With PBE0@PBE, we obtain for monoclinic KO3Cl (P21/m) a calculated direct band gap of 8.007 eV. In the lab, it shows a band gap of 8.0 eV (reflection and photoemission yield spectra). With GGA-PBE, we obtain for a freestanding sheet of monoclinic ordered BiBr₁.₅I₁.₅ (#8) (2 layers) a hole effective mass (harmonic mean over directions) of 1.700 mₑ.